DFT results

According to PBE+U, Au2NiF5 (Cmcm) has a maximum local spin moment of 1.830 μB.

At the r²SCAN level, lead nickel tungstate (Fm3̄m, No. 225) shows a maximum local spin moment of 1.700 μB.

According to GGA-PBE, YNi₅Sb (Pnma, No. 62) has a maximum local spin moment of 0.000 μB.

Experiment gives BaMnSb2 (I4/mmm) an ordered moment of 3.95 μB (for Mn, at 4 K, by neutron diffraction, on a single crystal). At the GGA-PBEsol level, BaMnSb₂ (I4/mmm, No. 139) shows a maximum local spin moment of 3.607 μB.

As measured, GdN (Fm-3m) has an ordered moment of 7 μB (film, 79.4 nm, for Gd, SQUID saturation magnetisation). According to GGA-PBE, rock-salt gadolinium nitride ((110) biaxial strain, ε = -0.5%) has a maximum local spin moment of 6.804 μB, a strain energy E_s of 0.876 meV/atom and an average in-plane normal stress (+ tensile, − compressive) of -1.616 GPa.

At the HSE level, CuGaCr2Se6 (R3) shows a maximum local spin moment of 3.086 μB.

According to PBE+U, Cu₅FeO₄ (Aea2, No. 41) has a maximum local spin moment of 4.120 μB.

According to GGA-PBEsol, Na₂CeYSe₄ (C2/m, No. 12) has a maximum local spin moment of 0.917 μB.

At the GGA-PBEsol level, Pb₂CuTeO₆ (I4/m, No. 87) ((001) biaxial strain, ε = -1%) shows a maximum local spin moment of 0.583 μB, a strain energy E_s of 1.650 meV/atom and an average in-plane normal stress (+ tensile, − compressive) of -2.103 GPa.

In the lab, LaTiO3 (Pnma) shows an ordered moment of 0.57 μB (for Ti, at a low temperature, by neutron diffraction, on a powder). According to DFT-LDA, LaTiO3 (P-3m1) (at 10 GPa) has a maximum local spin moment of 0.104 μB.

In experiments on Li2MgMn3O8 (cation-ordered cubic spinel, P4332), the ordered moment is 3 μB (powder, for Mn, 1.8 K, SQUID magnetisation isotherm up to 7 T). According to LDA+U, Li2MgMn3O8 (R-3m) has a maximum local spin moment of 3.077 μB.

At the r²SCAN level, LaFe₂SbO₆ (R32, No. 155) (with the lattice vectors of LaSc₂SbO₆) shows a maximum local spin moment of 4.139 μB.